First-principles data

Task: estimate the HSE06 result for NiRu₃W₂ in No. 8 (+2.4% biaxial strain in the (100) plane).
Answer: average volume per atom 14.2 Å³ per atom

Task: estimate the SevenNet-0 (machine-learned potential) result for Pt₃Re in No. 194.
Answer: average volume per atom 15.4 Å³ per atom

Q: What does N12 give for GaCo₂AgTe₄ in No. 121 (remark: not the ground state; doubtful)?
A: The average volume per atom is 25.6 Å³ per atom.

Q: What does PET-OMat-S (machine-learned potential) give for delta-MoN in P63mc?
A: The average volume per atom is 10.1 Å³ per atom.
Experimentally, MoN (P63mc) has a volume of 10.01 Å³/atom (diffraction).

Task: estimate the MACE-MPA-0 (machine-learned potential) result for AlPd₂Ti₂Sb in No. 40 (at 2.5 GPa).
Answer: average volume per atom 18.4 Å³ per atom

Q: What does r²SCAN give for Na₄Cd₄P₂BiSb in No. 6?
A: The average volume per atom is 25.2 Å³ per atom.

Task: estimate the r²SCAN result for In₄Pt₃Pd in No. 229.
Answer: average volume per atom 17.6 Å³ per atom

Task: estimate the HSE03 result for Ba2Ag4InSn3 in P-4m2.
Answer: average volume per atom 27.1 Å³ per atom

Q: What does PBEsol give for CdPb₃Te₄ in No. 166 (+1.2% biaxial strain in the (0001) plane)?
A: The average volume per atom is 32.0 Å³ per atom.

Task: estimate the PET-OMat-S (machine-learned potential) result for Sr2PtCd3Ga4 in P-4m2.
Answer: average volume per atom 23.7 Å³ per atom

Q: What does Stillinger-Weber (force field) give for Hg₅S₃Se₂ in No. 8 (+2.4% uniaxial strain along [010])?
A: The average volume per atom is 26.5 Å³ per atom.

Task: estimate the r²SCAN result for Sn₂CuPd₉ in No. 123 (+2% uniaxial strain along [110]).
Answer: average volume per atom 15.5 Å³ per atom

Q: What does PBEsol give for SiGe₂ in No. 70?
A: The average volume per atom is 17.4 Å³ per atom.

Task: estimate the PET-OMat-S (machine-learned potential) result for VYO₄ in No. 141 (+2% biaxial strain in the (100) plane).
Answer: average volume per atom 14.1 Å³ per atom
When unstrained VYO4 (I41/amd) is measured, the volume is 13.28 Å³/atom (diffraction).

Task: estimate the r²SCAN result for Pb₅Ge₂Sn₃ in No. 44.
Answer: average volume per atom 35.9 Å³ per atom

Q: What does PBEsol give for Ag₂GeSiTe₄ in No. 42 (-1% uniaxial strain along [001])?
A: The average volume per atom is 29.5 Å³ per atom.

Task: estimate the r²SCAN result for Sn₃AuPd₅ in No. 193.
Answer: average volume per atom 17.2 Å³ per atom

Q: What does r²SCAN+D3(BJ) give for Zr4S2Se5Te in P3m1 (+1.5% biaxial strain in the (0001) plane)?
A: The average volume per atom is 26.0 Å³ per atom.

Q: What does LDA give for GaCo₂U₂ in No. 127?
A: The average volume per atom is 15.9 Å³ per atom.

Q: What does mBEEF give for InScSr₂Te₄ in No. 10?
A: The average volume per atom is 34.4 Å³ per atom.

Task: estimate the PBEsol result for Co₃Fe₂V₃ in No. 6 (remark: doubtful).
Answer: average volume per atom 11.1 Å³ per atom

Task: estimate the HSE06 result for HgMg₃S₄ in No. 25.
Answer: average volume per atom 23.4 Å³ per atom

Task: estimate the PBEsol result for Ge₃Sn₈C in No. 156.
Answer: average volume per atom 28.5 Å³ per atom

Task: estimate the HSE06 result for K2TlNbO4 in I-42m.
Answer: average volume per atom 20.6 Å³ per atom

Q: What does r²SCAN give for Au₂CsP in No. 141?
A: The average volume per atom is 36.2 Å³ per atom.

Q: What does GFN1-xTB (tight binding) give for InAl7P2As6 in Pm?
A: The average volume per atom is 22.1 Å³ per atom.

Task: estimate the r²SCAN result for GaIn₃P₄ in No. 38 (+1.5% biaxial strain in the (001) plane).
Answer: average volume per atom 24.7 Å³ per atom

Task: estimate the PET-OMat-S (machine-learned potential) result for ZnCdTe2 in P-4m2 (+3% uniaxial strain along [110]).
Answer: average volume per atom 33.1 Å³ per atom

Task: estimate the PBEsol result for NbMnPt4Al2 in P4/mmm (remark: not the ground state).
Answer: average volume per atom 14.8 Å³ per atom

Q: What does PBEsol give for Li₆H₂ClF₃ in No. 8?
A: The average volume per atom is 9.7 Å³ per atom.

Task: estimate the HSE06 result for Pd₁₂W in No. 204.
Answer: average volume per atom 15.5 Å³ per atom

Q: What does r²SCAN+rVV10 give for Ga₅InFe₂Y₈ in No. 139?
A: The average volume per atom is 22.5 Å³ per atom.